Simulation summary

Crystal	Space group	System	Method	Remark	Maximum zone-center phonon frequency (no LO-TO splitting) [cm^-1]	experimental value
Cd4Zn3S6Se	R3m	+0.5% biaxial strain in the (0001) plane	Stillinger-Weber (force field)	without LO-TO splitting	444	-
VGaO4	I4_1/a	-	HSE06	doubtful: it relaxed to a cell whose proportions differ from the given one's by over 8%; without LO-TO splitting	894	-
GaIn2Lu2N5	R-3m	-	MACE-MPA-0 (machine-learned potential)	without LO-TO splitting	585	-
Ir2CdAl	P4/mmm	-	HSE03	without LO-TO splitting	353	-
GaBiSe4	Cmmm	-	SevenNet-l3i5 (machine-learned potential)	without LO-TO splitting	198	-
rock-salt AlN	-	biaxially strained by -1.2% in the (001) plane	AM05	without LO-TO splitting	517	AlN (F-43m): highest zone-centre phonon = 646 cm⁻¹ (film, infrared spectroscopic ellipsometry)
NaAsSe2	R-3m	-	PBEsol	without LO-TO splitting	228	-
Sn2Ni2CaO7	I4/mmm	-	SevenNet-0 (machine-learned potential)	not the ground state; without LO-TO splitting	757	-